DFT results

DD-PBE0 run on C22H32Se4 (P-1, triclinic), at the lattice parameters of C22H32S4 finished: computed smallest direct gap = 3.510 eV
r²SCAN run on MgPd2Ga (Fm-3m, cubic) finished: bulk modulus = 135 GPa
r²SCAN run on In2Al4AsPSb4 (Cm, monoclinic), shear strain of +1.12% between the [001] and [010] directions (remark: doubtful: the gap is so narrow that the bands may be crossed or inverted) finished: computed band gap = 0.10 eV
rVV10 run on C4N5Se3 (P-1, triclinic), ε_biax = +1% in the (001) plane finished: energy relative to the unstrained cell = 0.502 meV/atom, mean in-plane stress, positive in tension = 0.488 GPa
HSE06+D3 run on GeH2ClI (Pna2_1, orthorhombic), under 8 GPa pressure finished: computed smallest direct gap = 4.242 eV
PBEsol+U run on NiWO4 (P2/c), spins up-up-down-down finished: computed band gap = 2.77 eV [lab value: NiWO4 (wolframite, P2/c): band gap 2.97 eV]
vdW-DF2 run on WMo4Ni (P3m1, trigonal) finished: density of states within about 0.2 eV of the Fermi level = 1.031 states/eV per atom
PET-OMat-S (machine-learned potential) run on Rb3NiH6 (Fm-3m) finished: lowest optical phonon at the zone centre (negative if imaginary) = 72.00 cm⁻¹
PET-OMAD-S (machine-learned potential) run on Cs2NiTeO6 (P-3m1, trigonal), at the lattice parameters of Cs2PdTeO6 finished: bulk modulus = 29 GPa
GGA-PBEsol run on Ca2ZrTiN4 (P4mm) (remark: doubtful) finished: electron effective mass = 0.29 m_e
r2SCAN+D3(BJ) run on C3S8 (P-1, triclinic), under 1 GPa pressure finished: lattice constant a = 4.201 Å, lattice constant b = 9.022 Å, lattice constant c = 11.52 Å, density = 2.296 g/cm³, mean distance to the nearest neighbour = 1.742 Å [lab value: C3S8 (P-1): a = 4.42, b = 9.136, c = 11.762 Å (X-ray diffraction, on the paper's own axes)]
r²SCAN run on Fe3Ir (P6_3/mmc, hexagonal), ε_biax = +3% in the (0001) plane finished: density of states within about 0.2 eV of the Fermi level = 1.300 states/eV per atom, mean in-plane stress, positive in tension = 17.54 GPa
GGA-PBEsol run on ε-Fe3Ge, ε_biax = -3.6% in the (0001) plane finished: density of states within about 0.2 eV of the Fermi level = 1.015 states/eV per atom, spin polarisation near the Fermi level = -4.77 %, largest spin moment on one atom = 1.874 μB, magnetocrystalline anisotropy (positive for an easy axis) = 0.086 meV/atom, magnetocrystalline anisotropy per volume (positive for an easy axis) = 1.262 MJ/m³, orbital moment of the most magnetic element = 0.046 μB [lab value: unstrained Fe3Ge (hexagonal kagome, Mn3Sn type, P63/mmc): ordered moment 2 μB (for Fe)]
MVS run on Pb4S3 (R-3m) finished: computed band gap = 0.00 eV
HSE12 run on WMo2Se4Te2 (P-6m2, hexagonal) finished: computed smallest direct gap = 0.947 eV
GGA-PBEsol run on Sr2LuNbO6 (C2/m, monoclinic) finished: hole mass (harmonic mean over directions) = 0.851 m_e
HSE run on NpCuSbO (P4/nmm) finished: density of states within about 0.2 eV of the Fermi level = 0.606 states/eV per atom, spin polarisation near the Fermi level = 69.06 %, largest spin moment on one atom = 3.033 μB
LDA run on SrSn2Te3 (P-3m1, trigonal) finished: elastic constant C13 = 37.20 GPa, elastic constant C33 = 70.60 GPa, elastic constant C44 = 44.79 GPa, Poisson's ratio (Hill average) = 0.257, longitudinal speed of sound in a polycrystal = 3.717 km/s, transverse speed of sound in a polycrystal = 2.125 km/s
GGA-PBEsol run on CaO2 (C2/c) finished: formation energy = -2.05 eV/atom [lab value: CaO2 (I4/mmm): formation enthalpy -652.7 kJ/mol (298 K)]
GGA-PBEsol run on ZrTi2Pt (Ama2, orthorhombic) finished: formation energy = -0.61 eV/atom
GGA-PBEsol run on Ga3AlPAs3 (P3m1) finished: elastic Debye temperature = 360.4 K
HSE run on TaMnCoAl (F-43m, cubic), ε_biax = +1.6% in the (110) plane finished: computed smallest direct gap = 1.319 eV, energy relative to the unstrained cell = 9.911 meV/atom, mean in-plane stress, positive in tension = 7.562 GPa
PBE0 run on ScAg2InS4 (P2/m, monoclinic), at the lattice parameters of ScAg2BiS4 finished: computed band gap = 1.56 eV
BEEF-vdW run on TaZrSe2 (P6_3/mmc, hexagonal) finished: formation energy = -0.46 eV/atom